{"compound": "LiLuO2", "space_group": "P2_1/m", "method": "HSE06", "net magnetic moment [μB/atom]": 0.00}
{"compound": "ZnBe3Se4", "space_group": "P-43m", "method": "r2SCAN+rVV10", "net magnetic moment [μB/atom]": 0.00}
{"compound": "TiPd2Zn", "space_group": "P6_3/mmc", "method": "r²SCAN", "net magnetic moment [μB/atom]": 0.00}
{"compound": "CsBaAsP6", "space_group": "P1", "method": "r2SCAN+rVV10", "net magnetic moment [μB/atom]": 0.00}
{"compound": "CuRe2O8", "space_group": "P-1", "method": "r2SCAN+rVV10", "net magnetic moment [μB/atom]": 0.09, "expt.": "CuRe2O8 (C2/m): saturation moment per atom 0.09091 μB (powder, 2 K, VSM M-H curve to 9 T)"}
{"compound": "Eu4Be3Ge3F2", "space_group": "R3m", "method": "r²SCAN", "remark": "the magnetic order is undecided", "net magnetic moment [μB/atom]": 2.34}
{"compound": "NaLi2B2O4F", "space_group": "C2/c", "method": "r²SCAN", "net magnetic moment [μB/atom]": 0.00}
{"compound": "KLiB2O3F2", "space_group": "R32", "method": "r²SCAN", "net magnetic moment [μB/atom]": 0.00}